Calculations on K2AgRhCl6 (space group P21/c) with HSEsol yield a heat of formation of -1.34 eV/atom.
Calculations on Rb2KTaSe4 (space group Cmc21) with r2SCAN meta-GGA yield a heat of formation of -1.34 eV/atom.
Calculations on B2 HfRu (space group Pm-3m) with DFT (PBE) yield a heat of formation of -0.77 eV/atom. Measurements on HfRu (Pm-3m) find a formation enthalpy of -184 kJ/mol (by calorimetry).
Calculations on barium hexafluoroplumbate (space group R-3m) with r2SCAN0 yield a heat of formation of -3.00 eV/atom.
Calculations on Li7Ge2O6F3 (space group R-3) with r2SCANh yield a heat of formation of -2.50 eV/atom.
With r2SCAN+rVV10, we obtain for CrVI6 (space group P-31m) a heat of formation of -0.64 eV/atom.
With r2SCAN+D4, we obtain for As2F8 (space group P1) a heat of formation of -2.25 eV/atom.
With r2SCAN meta-GGA, we obtain for rubidium difluorophosphate (space group Pnma) a heat of formation of -2.71 eV/atom.
With r2SCAN+rVV10, we obtain for 1T'''-molybdenum(IV) sulfide a heat of formation of -0.80 eV/atom. When MoS2 (P63/mmc) is measured, the formation enthalpy is -276 kJ/mol.
Calculations on Na2NiTe2 (space group C2/m) with r2SCAN+rVV10 yield a heat of formation of -0.64 eV/atom.
With r2SCAN meta-GGA, we obtain for Mg3InB (space group Pm-3m) a heat of formation of 0.14 eV/atom.
Calculations on Li5Mn3F12 (space group P-1) with r2SCAN+U yield a heat of formation of -3.01 eV/atom.
Calculations on SrTi2Sb2O (space group P4/mmm) with r2SCAN meta-GGA yield a heat of formation of -1.52 eV/atom.
With HSE06+D3, we obtain for LiRuWO6 (space group Pbcn) a heat of formation of -1.61 eV/atom.
Calculations on (C6H8O2)(Cl2) (space group P-1) with r2SCAN+D4 yield a heat of formation of -0.29 eV/atom.
With DFT (PBEsol), we obtain for RbBa2Nb3O10 (space group P1) a heat of formation of -2.83 eV/atom.